Heusler Ni2LiGe [Fm-3m, no. 225]
functional: HSE06
density of states within about 0.4 eV of the Fermi energy: 0.452 states/eV per atom

SnS2 [R-3m, no. 166], 2D slab, N = 3 layers
functional: TASK
average electron effective mass: 0.40 mₑ

Al5ZnSc6(010) surface [Cmmm, no. 65], 21.2 Å slab
functional: r2SCAN+D3(BJ)
E_surf: 1.64 J/m^2

Al4Cu2Ag [Fmm2, no. 42]
functional: HSE06
calculated electronic band gap: 0.00 eV

Ir7Y4Ge6 [Im-3m, no. 229], neutral Y antisite on the Ir site (YIr) (4-fold site), relative to the pure elements, supercell of 34 atoms
functional: PBEsol
defect formation enthalpy ΔHf: 2.11 eV

Ni3Pt3Ge4 [Amm2, no. 38], neutral Ge vacancy (VGe) (next to 4 Ni and 4 Pt), relative to the pure elements, supercell of 30 atoms
functional: HSE06
remark: doubtful: it includes the strain energy of another functional's geometry
defect formation enthalpy ΔHf: 1.94 eV

WAs2 [C2/m, no. 12]
functional: r2SCAN
a: 9.078 Å
b-axis length: 3.348 Å
unit-cell parameter c: 7.714 Å
experiment: a = 9.085, b = 3.318, c = 7.69 Å (powder, X-ray diffraction, on the paper's own axes)

BiSc4Te2Se [I4/mmm, no. 139]
functional: LDA
density of states within about 0.4 eV of the Fermi energy: 0.676 states/eV per atom

Ir3Co [P-6m2], (11-20) surface, 8.1 Å film
functional: PBEsol
density of states within about 0.2 eV of the Fermi energy: 1.405 states/eV per atom
spin polarisation of the electronic states near the Fermi level: -17.07 %
largest local magnetic moment (spin contribution): 1.830 μ_B

ordered Cd0.2Hg0.8Se0.6Te0.4(100) surface [Imm2, no. 44], 6.7 Å slab
functional: HSEsol
calculated lowest direct bandgap: 1.182 eV

Pb3Hg3SeTeS4 [Cm]
functional: PET-OMAD-S (machine-learned potential)
atomic volume: 28.4 A^3/atom

L10 CuAu, Co substituting for Cu (CoCu), 1 of 16 replaced
functional: r2SCAN+rVV10
density of states within about 0.4 eV of the Fermi energy: 0.302 states/eV per atom
net spin magnetic moment per cell: 2.087 μ_B
largest local magnetic moment (spin contribution): 2.124 μ_B

WTaSe4 [Pmma, no. 51], 2D slab, N = 2 layers
functional: MS-B86bl
work function Φ: 5.28 eV

Cu [Fm-3m, no. 225]
functional: PBEsol
density of states within about 0.4 eV of the Fermi energy: 0.300 states/eV per atom

In3MgCa2Sr2 [R3m, no. 160]
functional: r2SCAN
vt (polycrystal): 2.198 km/s
Debye temperature from elastic constants: 230.2 K

SnTiS3Se [Imm2, no. 44]
functional: PET-OMat-S (machine-learned potential)
min. optical phonon freq. at Γ (imag. as negative): -83.12 cm⁻¹

PtInAgO4 [Imma, no. 74], Pb substituting for In (PbIn), 1 of 4 replaced
functional: r2SCAN
remark: doubtful: the moment doesn't fit the electron count, so bands are partly filled on this k-mesh
net spin magnetic moment per cell: 0.666 μ_B
largest local magnetic moment (spin contribution): 0.079 μ_B

KO3Br [R3m, no. 160]
functional: SCAN
calculated electronic band gap: 4.00 eV

ZnLaMg(10-10) surface [P-62m, no. 189], 19.1 Å slab
functional: HSE06
remark: doubtful: it includes the strain energy of another functional's geometry
E_surf: 1.03 J/m^2

CuGe2P3 [Imm2], neutral P interstitial, 30-atom cell, from the pure elements
functional: PBEsol
defect formation enthalpy ΔHf: 2.58 eV

Hf4Se(100) surface [I-42d, no. 122], 4.1 Å slab
functional: HSE06
density of states within about 0.2 eV of the Fermi energy: 0.612 states/eV per atom

ordered MoS0.5Te1.5 [Pmm2, no. 25], neutral S antisite on the Mo site (SMo) (site 1 of 4), supercell of 24 atoms
functional: rMS-RPBEl
remark: doubtful: the moment doesn't fit the electron count, so bands are partly filled on this k-mesh
net spin magnetic moment per cell: 1.128 μ_B
largest local magnetic moment (spin contribution): 0.831 μ_B

GaIn6As6Sb [Cm, no. 8], Si substituting for As (SiAs) (site 2 of 6), 1 of 18 replaced
functional: r2SCAN
calculated occupied-unoccupied gap: 0.000 eV

Y4Se3STe2 [C2]
functional: PBEsol
mean high-frequency relative permittivity: 7.946
polarization-averaged long-wavelength refractive index: 2.819

RaCuB2O5 [C2]
functional: r2SCAN+rVV10
largest local magnetic moment (spin contribution): 0.678 μ_B

GaMn2Ta [P4/mmm, no. 123], Sc substituting for Ta (ScTa), 1 of 8 replaced
functional: PBEsol
density of states within about 0.4 eV of the Fermi energy: 0.696 states/eV per atom
spin polarisation of the electronic states near the Fermi level: -56.54 %
net spin magnetic moment per cell: 18.6 μ_B
largest local magnetic moment (spin contribution): 1.385 μ_B

RuPu [Pm-3m, no. 221]
functional: r2SCAN
remark: doubtful
atomic volume: 19.6 A^3/atom
experiment: volume = 19.03 Å³/atom (diffraction)

Zr3N2 [R-3c, no. 167], neutral N vacancy (VN), supercell of 30 atoms, under zirconium-rich conditions
functional: optB88-vdW
remark: doubtful: it includes the strain energy of another functional's geometry
defect formation enthalpy ΔHf: 0.07 eV

Cd2K2STe2 [C2/m, no. 12]
functional: r2SCAN
formation energy: -0.97 eV/atom

In8P3As5 [Cm]
functional: HSE06
calculated maximum bandgap in the neighbourhood of the Fermi energy: 0.712 eV
calculated occupied-unoccupied gap: 0.712 eV

CuIr2Sc3(110) surface [P4/mmm, no. 123], 8.9 Å slab
functional: BEEF-vdW
work function Φ: 4.01 eV

ordered GeS0.25Se0.25Te0.5 [R3m, no. 160], neutral Ge antisite on the S site (GeS), relative to the pure elements, supercell of 32 atoms
functional: r2SCAN
defect formation enthalpy ΔHf: 1.62 eV